## ScIn2AlN4 (Cmmm), at 6 GPa
r2SCAN results
atomic volume: 11.1 Å³ per atom

## GaAs (Cmc21)
optB88-vdW results
atomic volume: 24.1 Å³ per atom
lab value: GaAs (F-43m): volume = 22.59 Å³/atom (diffraction)

## Mg3Sr (Fm-3m)
PBEsol results
atomic volume: 27.6 Å³ per atom

## CaAl2La (Fm-3m)
PET-OMAD-S (machine-learned potential) results
atomic volume: 25.2 Å³ per atom

## Y3AgGa2 (P4/mmm)
HSE06 results
atomic volume: 23.3 Å³ per atom

## Ba2CN2Br2 (C2/m), -0.5% biaxial strain in the (001) plane
r²SCAN+D4 results
atomic volume: 26.5 Å³ per atom

## La4Mg3Ga (R-3m)
BEEF-vdW results
atomic volume: 30.1 Å³ per atom

## Ga2AlBP4 (R3m)
r2SCAN results
atomic volume: 18.2 Å³ per atom

## Ti2Se (P4/nmm)
vdW-DF3-opt1 results
atomic volume: 17.4 Å³ per atom
lab value: Ti2Se (Pnnm): volume = 16.46 Å³/atom (diffraction)

## delafossite copper indium oxide, -0.75% uniaxial strain along [11-20]
AM05 results
atomic volume: 13.7 Å³ per atom
lab value: unstrained CuInO2 (R-3m): volume = 13.60 Å³/atom (diffraction)

## SnGe4SSe4 (R3m), -3% uniaxial strain along [0001]
SG4 results
remark: doubtful: it relaxed to a cell whose proportions differ from the given one's by over 8%
atomic volume: 21.5 Å³ per atom

## Pb5CdSe6 (C2/m)
PET-MAD-S 1.6 (machine-learned potential) results
atomic volume: 28.5 Å³ per atom

## SrLaAu2P2 (P-3m1)
HSE06 results
atomic volume: 22.8 Å³ per atom

## Ni7Al (I4/mmm)
HSE06 results
remark: doubtful
atomic volume: 11.0 Å³ per atom

## K3TaS2Se2 (Fmm2)
PBEsol results
atomic volume: 30.1 Å³ per atom

## Lu2TaNbO8 (I-4)
MACE-MPA-0+D3(BJ) (machine-learned potential) results
atomic volume: 11.9 Å³ per atom

## CaSn2S3 (I4/mmm), +0.5% uniaxial strain along [100]
vdW-DF3-opt2 results
atomic volume: 24.0 Å³ per atom

## W3VSi2C6 (P3m1), at 10 GPa
r2SCAN results
atomic volume: 11.3 Å³ per atom

## YZn5 (F-43m)
HSE06 results
atomic volume: 17.7 Å³ per atom
lab value: YZn5 (P6/mmm): volume = 17.00 Å³/atom (diffraction)

## Ti2MoAu (Fm-3m)
MACE-MPA-0 (machine-learned potential) results
atomic volume: 16.2 Å³ per atom

## SnCSi6 (Pmm2)
PBEsol results
atomic volume: 18.2 Å³ per atom

## CsAgPbF6 (P312)
BEEF-vdW results
atomic volume: 24.0 Å³ per atom

## FrKF2 (R-3m), -2.4% biaxial strain in the (0001) plane
r²SCAN+SOC results
atomic volume: 23.1 Å³ per atom

## In3GaP3As (Pm), at 6 GPa
N12-SX results
atomic volume: 23.0 Å³ per atom